With PBE+D3(BJ), we obtain for a two-dimensional (2D) nanosheet of InS in P-6m2, No. 187 (thickness of 2 layers) an ionization energy of 6.10 eV.
With LDA, we obtain for a two-dimensional (2D) nanosheet of As2Se3 in C2/m, No. 12 (thickness of 2 layers) an ionization energy of 5.39 eV.
With r²SCAN, we obtain for the (010) surface of In3Ga2P3As2 in Imm2 (6.1 Å film) an ionization energy of 5.09 eV.
Measurements on MoTe2 (P63/mmc) find an ionisation energy of 4.9 eV ((0001) face, photoemission). Calculations on a two-dimensional (2D) nanosheet of 2H-MoTe2 in P63/mmc, No. 194 (layer count 1) with LDA yield an ionization energy of 5.15 eV.
Calculations on a (110)-oriented Pb2SnSe2Te surface in I4/mmm, No. 139 (12.2 Å thick film) with HSE06 (remark: doubtful: the step to a band edge, which was taken from another method's bands, may not hold here) yield an ionization energy of 3.96 eV.
Calculations on a two-dimensional (2D) nanosheet of ordered ZrNCl0.5Br0.5 with PW91 (remark: doubtful) yield an ionization energy of 6.74 eV.
Experiment gives the (110) surface of ZnSe (F-43m) an ionisation energy of 6.82 eV ((110) face). Calculations on a (110)-oriented ZnSe surface (10.0 Å thick film) with GGA-PBE yield an ionization energy of 5.69 eV.
As measured, In2O3 (Ia-3) has an ionisation energy of 8.15 eV. With LDA, we obtain for a (0001)-oriented corundum-type In2O3 surface (9.7 Å thick film) an ionization energy of 7.12 eV.
With GGA-PBE, we obtain for a (100)-oriented Cu3BrI2 surface in Imm2, No. 44 (6.3 Å thick film) an ionization energy of 5.04 eV.
Calculations on a sheet of WMoS4 in Cm (1 layer) with MS2 yield an ionization energy of 5.97 eV.
With HSE06, we obtain for a (11-20)-oriented Na3ClI2 surface in P-3m1, No. 164 (4.4 Å thick film) an ionization energy of 6.69 eV.
With GGA-PBE, we obtain for a (010)-oriented monoclinic ZrO2 surface (7.9 Å thick film) an ionization energy of 3.72 eV.
Calculations on the (11-20) surface of Si2GeSn in P3m1 (4.1 Å film, hydrogen-capped) with HSE06 yield an ionization energy of 5.90 eV.
With HSE06@PBE, we obtain for a (100)-oriented InGa2P3 surface in I-4m2, No. 119 (7.9 Å thick film) an ionization energy of 5.63 eV.
With rSCAN, we obtain for a (10-10)-oriented wurtzite SiC surface (10.7 Å slab, dangling bonds saturated with H) an ionization energy of 5.17 eV.
Calculations on the (10-10) surface of AlGa5N6 in P31m (4.8 Å film) with HSE06@PBE yield an ionization energy of 6.40 eV.
With PBE0@PBE, we obtain for Si replacing Al in a sheet of AlBP2 (1 out of 8) an ionization energy of 4.18 eV.
With LDA, we obtain for a (100)-oriented ThSiO4 surface in I41/amd, No. 141 (10.7 Å thick film) an ionization energy of 7.16 eV.
With GGA-PBEsol, we obtain for a (100)-oriented Ag2HgSiTe4 surface in I-42m, No. 121 (12.6 Å thick film) an ionization energy of 5.40 eV.
Calculations on the (100) surface of tetragonal SrHfO3 in I4/mcm (11.4 Å film) with WC yield an ionization energy of 6.07 eV.
Calculations on the (10-10) surface of ScInN2 in R-3m (3.8 Å film) with LDA yield an ionization energy of 4.54 eV.
With GGA-PBE, we obtain for a (100)-oriented tetragonal HfO2 surface (5.3 Å thick film) an ionization energy of 4.63 eV.
Calculations on the (11-20) surface of Si2CGe in P3m1 (3.5 Å film) with GGA-PBE yield an ionization energy of 4.48 eV.
With GGA-PBE, we obtain for the (100) surface of BaSrZr2O6 in I-42m (11.8 Å film) an ionization energy of 5.76 eV.